Simulation summary

Calculations on YRh2GaSn [P4/nmm] with MACE-MPA-0 (machine-learned potential) (remark: without LO-TO splitting) yield a highest phonon wavenumber at q = 0 (without LO–TO splitting) of 256 cm-1.
Calculations on CS2 [P42/mnm] (external pressure of 2 GPa) with r2SCAN+rVV10 (remark: without LO-TO splitting) yield a highest phonon wavenumber at q = 0 (without LO–TO splitting) of 1537 cm-1. In the lab, CS2 (Cmce) at ambient pressure shows a highest zone-centre phonon of 1530 cm⁻¹ (ATR infrared).
Calculations on Zr3Au3Zn3Al2Ga [P-1] with PET-OMat-S (machine-learned potential) (remark: without LO-TO splitting) yield a highest phonon wavenumber at q = 0 (without LO–TO splitting) of 299 cm-1.
With r2SCAN meta-GGA, we obtain for BaTiO3 [Amm2] (remark: without LO-TO splitting) a highest phonon wavenumber at q = 0 (without LO–TO splitting) of 545 cm-1. Measurements on BaTiO3 (Amm2) find a highest zone-centre phonon of 532 cm⁻¹ (Raman scattering).
With SevenNet-0 (machine-learned potential), we obtain for WAg3 [Pm-3m] (remark: without LO-TO splitting) a highest phonon wavenumber at q = 0 (without LO–TO splitting) of 168 cm-1.
With MACE-MPA-0 (machine-learned potential), we obtain for AgAl7 [Fm-3m] (remark: without LO-TO splitting) a highest phonon wavenumber at q = 0 (without LO–TO splitting) of 268 cm-1.
Calculations on Ta5V3N8 [Amm2] with MACE-MPA-0 (machine-learned potential) (remark: without LO-TO splitting) yield a highest phonon wavenumber at q = 0 (without LO–TO splitting) of 672 cm-1.
Calculations on Ba2Ni3Sb2O2 [I4/mmm] with PET-OMat-S (machine-learned potential) (remark: doubtful: it relaxed to a cell whose proportions differ from the given one's by over 8%; without LO-TO splitting) yield a highest phonon wavenumber at q = 0 (without LO–TO splitting) of 368 cm-1.
With PET-OMat-S (machine-learned potential), we obtain for Pt4Zr4CN [C2/m] (remark: without LO-TO splitting) a highest phonon wavenumber at q = 0 (without LO–TO splitting) of 614 cm-1.
With SevenNet-0 (machine-learned potential), we obtain for Ca2CdSeO6 [Fm-3m] (remark: without LO-TO splitting) a highest phonon wavenumber at q = 0 (without LO–TO splitting) of 753 cm-1.
With DFT (PBEsol), we obtain for Pt2Ga2Sn [P-3m1] (remark: without LO-TO splitting) a highest phonon wavenumber at q = 0 (without LO–TO splitting) of 213 cm-1.
Calculations on Ta5VSi4 [P4/m] with PET-OMat-S (machine-learned potential) (remark: without LO-TO splitting) yield a highest phonon wavenumber at q = 0 (without LO–TO splitting) of 469 cm-1.
Calculations on AuSnBi [P3m1] with MACE-MPA-0 (machine-learned potential) (remark: without LO-TO splitting) yield a highest phonon wavenumber at q = 0 (without LO–TO splitting) of 121 cm-1.
Calculations on Ti2IrGe2 [P4/mbm] with MACE-MPA-0 (machine-learned potential) (remark: without LO-TO splitting) yield a highest phonon wavenumber at q = 0 (without LO–TO splitting) of 267 cm-1.
With r2SCAN meta-GGA, we obtain for MnWB [P4/mbm] (remark: doubtful; without LO-TO splitting) a highest phonon wavenumber at q = 0 (without LO–TO splitting) of 596 cm-1.
Calculations on CdZnSnO4 [Pmma] with MACE-MPA-0 (machine-learned potential) (remark: without LO-TO splitting) yield a highest phonon wavenumber at q = 0 (without LO–TO splitting) of 635 cm-1.
With rVV10, we obtain for SrMgSCl2 [P2/m] (remark: without LO-TO splitting) a highest phonon wavenumber at q = 0 (without LO–TO splitting) of 295 cm-1.
Calculations on Ba2GaTaO6 [Fm-3m] with PET-MAD-S 1.6 (machine-learned potential) (remark: without LO-TO splitting) yield a highest phonon wavenumber at q = 0 (without LO–TO splitting) of 783 cm-1.
Calculations on antifluorite Mg2Ge with DFT-LDA (remark: without LO-TO splitting) yield a highest phonon wavenumber at q = 0 (without LO–TO splitting) of 258 cm-1.
Calculations on Co2Au2GaSb [P-6m2] with SevenNet-l3i5 (machine-learned potential) (remark: without LO-TO splitting) yield a highest phonon wavenumber at q = 0 (without LO–TO splitting) of 196 cm-1.
With DFT (PBEsol), we obtain for Nb2V3Mo2 [R-3m] (remark: without LO-TO splitting) a highest phonon wavenumber at q = 0 (without LO–TO splitting) of 267 cm-1.
Calculations on KRb5Cu2Br4 [C2/m] with DFT (PBEsol) (remark: without LO-TO splitting) yield a highest phonon wavenumber at q = 0 (without LO–TO splitting) of 103 cm-1.
Calculations on HfTi2Zn3 [P4/mmm] with HSEsol (remark: without LO-TO splitting) yield a highest phonon wavenumber at q = 0 (without LO–TO splitting) of 256 cm-1.
Calculations on Pb4H6Cl10Si4 [P-1] with rVV10 (remark: without LO-TO splitting) yield a highest phonon wavenumber at q = 0 (without LO–TO splitting) of 1688 cm-1.